Formula	Space group	Case	Method	Volume [Å³/atom]	experimental value
monoclinic CsSc16Hf6Te36	P2/m	-	r2SCAN+rVV10	33	-
triclinic ordered CuGaGe0.5Si0.5S4	P1	-	HSE06	21	-
tetragonal Ir5Si4	P4/m	-	r2SCAN	14	-
scheelite lutetium orthovanadate	-	-	r2SCAN	11	LuVO4 (I41/amd): volume = 12.80 Å³/atom (298 K, diffraction)
monoclinic CsSrMnCrN4	P21/m	-	r2SCAN	17	-
monoclinic LaBi7S16	Cm	spin-restricted	vdW-DF-cx	24	-
cubic RbPd2	Fd-3m	-	r2SCAN	21	-
tetragonal Ta4W5	I4/mmm	-	r2SCAN	17	-
monoclinic Nb2Mo3Te10	C2/m	-	r2SCAN+D4	26	-
trigonal ordered Hg0.125Zn0.875S	P3m1	-	r2SCAN+rVV10	20	-
triclinic Sc11Ga4SnO24	P1	-	HSE06	11	-
orthorhombic Zr12Ge2N4PoTe	Pmm2	-	r2SCAN	18	-